DFT results

Task: estimate the DFT-HSE06 result for FeCu3C6N6 in P-31m (-1% biaxial strain in the (11-20) plane).
Answer: maximum atom-resolved spin moment 0.945 Bohr magnetons

Q: What does B1WC give for ReTe2Cl12 in P-1 (+2.4% uniaxial strain along [001], other dimensions held)?
A: The maximum atom-resolved spin moment is 2.409 Bohr magnetons.

Task: estimate the PBEsol+SOC result for Cr3K2CsTe6 in C2/m, No. 12 (ferromagnetic order).
Answer: maximum atom-resolved spin moment 3.146 Bohr magnetons and max. abs. orbital moment on a single atom 0.023 Bohr magnetons

Task: estimate the AM05+SOC result for Cs2NaMnH6 in P-3m1 (+3% biaxial strain in the (0001) plane).
Answer: maximum atom-resolved spin moment 2.124 Bohr magnetons and max. abs. orbital moment on a single atom 0.074 Bohr magnetons

Q: What does DFT-PBEsol give for LaCrO3 in R-3c (+3% biaxial strain in the (10-10) plane, other dimensions held)?
A: The maximum atom-resolved spin moment is 2.604 Bohr magnetons, the E_strain is 22.88 meV atom⁻¹ and the average of the two in-plane principal stresses (tension taken as positive) is 10.76 GPa.
Experimentally, unstrained LaCrO3 (Pnma) has an ordered moment of 2.8 μB (powder, for Cr, neutron diffraction).

Q: What does DFT-r2SCAN give for PdMn2Cr in Fm-3m, No. 225 (using the CrMn2Ni cell parameters) (remark: doubtful)?
A: The maximum atom-resolved spin moment is 3.757 Bohr magnetons.

Task: estimate the WC result for InRuF6 in R-3m, No. 166 (remark: not the ground state).
Answer: maximum atom-resolved spin moment 1.889 Bohr magnetons

Task: estimate the LAK result for Bi2FeCaO6 in R3, No. 146.
Answer: maximum atom-resolved spin moment 1.766 Bohr magnetons

Task: estimate the DFT (LDA) result for HfTiMoCo in P4mm (remark: doubtful).
Answer: maximum atom-resolved spin moment 0.000 Bohr magnetons

Q: What does DFT-HSE06 give for ZnVAlO4 in Imma (spins alternating (110) planes)?
A: The maximum atom-resolved spin moment is 1.860 Bohr magnetons.

Task: estimate the PBEsol+SOC result for InGdSe2 in R-3m, No. 166.
Answer: maximum atom-resolved spin moment 6.724 Bohr magnetons and max. abs. orbital moment on a single atom 0.067 Bohr magnetons

Task: estimate the r2SCAN+D3(BJ) result for CuS2C2O6F6 in P-1, No. 2 (uniaxially strained by -1.5% along [010], zero transverse strain).
Answer: maximum atom-resolved spin moment 0.742 Bohr magnetons, E_strain 0.827 meV atom⁻¹ and longitudinal stress in uniaxial tension (+) or compression (−) -0.616 GPa